DFT results

crystal & symmetry & case & method & result & measured \\
\hline
W2MoS3Se3 & Cm & -1.6% biaxial strain in the (001) plane & PBE+D3(BJ) & cell parameter a 12.38 Å; b lattice parameter 3.167 Å; c-axis lattice parameter 9.671 Å; density ρ 8.127 g/cc; average nearest-neighbor distance 2.439 Å; shortest Se–X distance (X in the first shell) 2.514 Å & - \\
K₅CuSb₂ & R-3m, no. 166 & +2.4% (0001) biaxial strain & DFT-PBEsol & cell parameter a 6.031 Å; c-axis lattice parameter 27.75 Å; density ρ 2.864 g/cc; average nearest-neighbor distance 3.181 Å; shortest Cu–X distance (X in the first shell) 2.469 Å; maximum first-shell bond length around copper 2.469 Å & - \\
Li₂AgHF₂ & P-3m1, no. 164 & -1.5% (0001) biaxial strain & DFT-PBEsol & cell parameter a 2.862 Å; c-axis lattice parameter 8.208 Å; density ρ 4.585 g/cc; average nearest-neighbor distance 2.067 Å; shortest H–X distance (X in the first shell) 2.035 Å; maximum first-shell bond length around hydrogen 2.035 Å & - \\
Na₂FeO₃ & Cmc2₁, no. 36 & +0.5% (001) biaxial strain & DFT-PBEsol & cell parameter a 10.27 Å; b lattice parameter 6.516 Å; c-axis lattice parameter 5.035 Å; density ρ 2.953 g/cc; average nearest-neighbor distance 1.933 Å; shortest Na–X distance (X in the first shell) 2.309 Å & - \\
hedenbergite (CaFeSi₂O₆) & - & magnetic ordering: ferromagnetic & DFT-PBEsol & cell parameter a 9.935 Å; b lattice parameter 8.835 Å; c-axis lattice parameter 5.179 Å; density ρ 3.733 g/cc; average nearest-neighbor distance 1.738 Å; lattice angle β of the conventional cell 103.8 deg & CaFeSi2O6 (C2/c): a = 9.845, b = 9.029, c = 5.245 Å (single crystal, 298 K, single-crystal X-ray diffraction, on the paper's own axes); CaFeSi2O6 (hedenbergite, monoclinic, C2/c): density = 3.56 g/cm³ \\
MnRuZn₃Sn₂ & Pnma, no. 62 & - & DFT-PBE & cell parameter a 8.254 Å; b lattice parameter 4.239 Å; c-axis lattice parameter 13.68 Å & - \\
CdHg3I8 & P-42m & - & PBE+D3(BJ) & cell parameter a 6.231 Å; c-axis lattice parameter 12.43 Å; density ρ 5.950 g/cc; average nearest-neighbor distance 2.828 Å & - \\
CaAl₂HfO₆ & R32, no. 155 & - & DFT (r2SCAN) & cell parameter a 5.196 Å; c-axis lattice parameter 12.52 Å; density ρ 6.273 g/cc; average nearest-neighbor distance 1.929 Å; shortest O–X distance (X in the first shell) 1.847 Å; maximum first-shell bond length around oxygen 2.032 Å & - \\